Simulation summary

PET-MAD-S 1.6 (machine-learned potential) predicts that Ga<sub>7</sub>P<sub>2</sub>As<sub>3</sub>Sb<sub>2</sub> [R3m] (remark: without LO-TO splitting) has a highest phonon wavenumber at q = 0 (without LO–TO splitting) of 355 cm⁻¹. r2SCAN-L gives Pt<sub>2</sub>CuAl [P4/mmm] an average volume per atom of 14.0 A^3/atom. As measured, TlInTe2 (I4/mcm) at ambient pressure has a volume of 32.28 Å³/atom (diffraction). r²SCAN predicts that tetragonal thallium indium ditelluride (pressure: 1.5 GPa) has an average volume per atom of 32.2 A^3/atom. Measurements on unstrained ScCuO2 (phase not stated) find an optical gap of 3.3 eV. HSE gives 2H-ScCuO<sub>2</sub> [P6<sub>3</sub>/mmc] (+1.12% shear deformation between [0001] and [11-20]) a computed VBM–CBM gap of 3.69 eV. HSE gives Ca<sub>4</sub>LaYSe<sub>6</sub> [C2/m] a ΔH<sub>f</sub> of -2.14 eV atom⁻¹. LDA gives InAl<sub>5</sub>As<sub>3</sub>Sb<sub>3</sub> [P3m1] (under biaxial strain of -0.5% in the (11-20) plane) an average volume per atom of 26.0 A^3/atom. HLE17 predicts that SrPbTeO<sub>6</sub> [P312] (+3% shear deformation between [0001] and [11-20]) has a computed smallest direct gap of 2.383 eV. GGA-PBEsol predicts that Na<sub>5</sub>Ge<sub>2</sub> [R-3m] has an average volume per atom of 23.5 A^3/atom. r²SCAN gives MoNi<sub>2</sub>Ga [P4/mmm] a c-axis resistivity–mean free path product of 9.970 10⁻¹⁶ Ω m². M05-2X gives Se5S3 [P1] (at 4 GPa) a computed VBM–CBM gap of 4.43 eV. In experiments on unstrained CuSiO3 (dehydrated dioptase, R-3), the band gap is 3.52 eV (powder, 300 K, UV-VIS reflectance). RS-DDH predicts that CuSiO<sub>3</sub> (copper metasilicate) [Pmma] (+1% equibiaxial strain in (001), other strain components zero) (remark: not the ground state) has a computed VBM–CBM gap of 4.70 eV. r²SCAN gives SnSiC [Imm2] a density of states within about 0.2 eV of the Fermi energy of 0.187 states/eV per atom. PET-OMat-S (machine-learned potential) gives BeLi<sub>2</sub>SiTe<sub>4</sub> [I-4] a c<sub>44</sub> of 22.64 GPa, a ν<sub>VRH</sub> of 0.289, a longitudinal acoustic velocity (polycrystalline average) of 3.473 km/s, a speed of sound (shear waves, polycrystal) of 1.892 km/s and a θ<sub>D</sub>^el of 207.2 K. r²SCAN predicts that Mn<sub>2</sub>Fe<sub>4</sub>Al<sub>3</sub>Sn<sub>3</sub> [Imm2] has a net magnetic moment μ of 1.12 μ_B/atom. rVV10 gives ZrSe<sub>3</sub> (zirconium triselenide) [P2<sub>1</sub>/m] (under biaxial strain of -1.5% in the (001) plane) a density of states within about 0.2 eV of the Fermi energy of 0.105 states/eV per atom, a strain energy per atom of 4.289 meV/atom and an average in-plane normal stress (+ tensile, − compressive) of -1.830 GPa. Measurements on unstrained SrGa2O4 (phase not stated) find a static permittivity of 9.2 (ceramic, at microwave frequency, sintered at 1275 C). GGA-PBEsol predicts that SrGa2O4 [Fd-3m] (on the lattice of SrSc2O4) has a static dielectric constant of 24.0. HISS+SOC gives MoCu<sub>4</sub>Al [Cmmm] a density of states within about 0.2 eV of the Fermi energy of 0.338 states/eV per atom. GGA-PBEsol gives CuAu2AsTe4 [I-42m] an average volume per atom of 28.6 A^3/atom. r²SCAN gives Ir2O3 [R-3c] a directionally averaged hole effective mass (harmonic mean) of 4.731 m_e. r²SCAN gives TiSiC<sub>2</sub> [Cm] an a-axis lattice constant of 10.60 Å, a unit-cell edge length b of 3.177 Å, a lattice parameter c of 5.650 Å, a ρ of 3.542 g/cm3, a mean NN distance of 1.927 Å and a ∠(a, c) of the conventional cell of 99.77 degrees. PET-OMat-S (machine-learned potential) predicts that Ag<sub>4</sub>TiS<sub>4</sub> [I-42m] has a compression modulus of 44 GPa. GGA-PBEsol gives Ti<sub>4</sub>IrRh [P4/mmm] a c<sub>33</sub> of 264.2 GPa, a c<sub>44</sub> of 115.3 GPa, an unscreened plasma energy averaged over polarisation directions of 3.901 eV, a ħω_p,ab of 4.173 eV, an unscreened plasma frequency along c of 3.291 eV and an orientationally averaged ρλ figure of merit of 15.10 10⁻¹⁶ Ω m². GGA-PBEsol predicts that ScZn<sub>2</sub>SbO<sub>6</sub> [R3] (uniaxial strain ε = +3.6% along [0001]) has an average volume per atom of 11.3 A^3/atom. GGA-PBEsol predicts that Ni8SnGe [C2/m] (remark: doubtful) has a density of states within about 0.2 eV of the Fermi energy of 1.110 states/eV per atom. GGA-PBEsol predicts that LiAuP2 [Cm] has an average volume per atom of 18.1 A^3/atom. r²SCAN predicts that TaNiGe [Pnma] has a compression modulus of 218 GPa. HSE gives WAu2Ag [P4/mmm] (remark: without LO-TO splitting) a highest phonon wavenumber at q = 0 (without LO–TO splitting) of 161 cm⁻¹. r2SCAN+rVV10 gives InScSeTe<sub>2</sub> [R-3m] (remark: without LO-TO splitting) a highest phonon wavenumber at q = 0 (without LO–TO splitting) of 255 cm⁻¹. HSEsol predicts that HfNb<sub>4</sub> [C2/m] has a density of states within about 0.2 eV of the Fermi energy of 1.020 states/eV per atom. GGA-PBEsol predicts that ordered Al<sub>0.6</sub>Ga<sub>0.4</sub>As [R3m] has a ρ of 4.338 g/cm3, a mean NN distance of 2.454 Å, an a-axis lattice constant of 4.009 Å, a lattice parameter c of 49.09 Å and a mean bond length between the Al site and its 4 nearest neighbours of 2.455 Å. MACE-MPA-0+D3(BJ) (machine-learned potential) predicts that CsLiSnBr<sub>6</sub> [P312] has an average volume per atom of 37.5 A^3/atom. GGA-PBEsol predicts that PtNiCuAl<sub>3</sub> [P4mm] has an average volume per atom of 13.0 A^3/atom.